Simulation summary

formula  space group  system  method  result  measured
Al$_{2}$SiTe  I$\bar{4}$2d  -  HSE06 with spin-orbit coupling where it matters, averaged at 300 K, over all directions  HSE06 mean hole effective mass m$_{h}$* 0.50 m_0  -
(010) AgMg$_{2}$GaS$_{4}$ surface  Pmn2$_{1}$  -  r²SCAN  surface energy per unit area 0.53 J/m^2  -
Sc$_{5}$Te$_{3}$  Pnma  -  r²SCAN  bulk elastic modulus 74 GPa  -
La2O(CN2)2  C2/c  -  r²SCAN  bulk elastic modulus 99 GPa  -
YSc$_{3}$O$_{6}$  P2$_{1}$/m  -  r²SCAN  V/N 11.5 Å³ per atom  -
Ti$_{4}$TaMo  C2/m  -  r²SCAN  computed electronic band gap 0.00 eV  -
Hf$_{3}$Si  P4$_{2}$/n  S interstitial  r²SCAN  E$_{bind}$ (single S interstitial) 2.22 eV; effective volume of one added sulfur atom 13.0 Å3; change in the cell's net magnetic moment due to a single sulfur interstitial 0.00 μ_B  -
SrSnS3  Pnma  -  HSE06+D3  V/N 21.6 Å³ per atom  -
Zr$_{6}$N  P$\bar{3}$1m  -  r²SCAN  specific surface energy of the easiest face in its most favourable termination 1.69 J/m^2; work function Φ for the most stable facet and termination 3.09 eV  -
BaSnSb2  I4/mcm  -  r²SCAN+rVV10  modulus of rigidity (G) 21 GPa; modulus of elasticity 53 GPa  -
(102) chalcopyrite silver aluminum ditelluride surface  -  -  r²SCAN+rVV10  surface energy per unit area 0.48 J/m^2  -
Sr2PdGa  Amm2  -  r²SCAN+rVV10  V/N 29.1 Å³ per atom  -
Ba$_{2}$Ti$_{2}$O$_{5}$  P4/mmm  -  r²SCAN  bulk elastic modulus 132 GPa  -
BeAl2O4  Pnma  -  HSE06  computed min. direct gap 8.34 eV  band gap 9.0 eV (approximate value)
NaDyW2O8  I-4  -  HSE06  formation energy per atom -2.55 eV/atom  -
(011) Sc$_{6}$MnRu$_{5}$ surface  Immm  -  r²SCAN  surface energy per unit area 1.71 J/m^2  -
rock salt indium mononitride  -  -  HSE06  computed min. direct gap 1.92 eV; computed E$_{g}$ (with SOC) 1.03 eV  InN (P63mc): band gap 0.7 eV (photoluminescence); InN (phase not stated): band gap 0.7 eV (298 K, low doping, approximate)
Na3AlTe3  P21/c  -  r²SCAN  total magnetic moment per atom 0.00 Bohr magnetons per atom  -
Th$_{2}$NiSi$_{3}$  Fmmm  -  r²SCAN  computed electronic band gap 0.00 eV  -
Zr6FeSn2  P-62m  -  r²SCAN, for its lowest face  surface energy γ 1.57 J/m^2; work function Φ 3.89 eV  -
Tm$_{2}$AlSi$_{2}$  Immm  -  r²SCAN  mass density 7.20 g/cm3; energy relative to competing phases -7 meV atom⁻¹; total DOS at the Fermi energy 0.46 per eV per atom  -
(113) PdCu$_{5}$Ga$_{2}$ surface  P$\bar{4}$m2  -  r²SCAN  surface energy per unit area 1.40 J/m^2  -
(111) MgHf$_{3}$N surface  Pm$\bar{3}$m  -  r²SCAN  surface energy per unit area 1.83 J/m^2  -
ilmenite-type magnesium metastannate  -  -  r²SCANh  V/N 11.2 Å³ per atom  -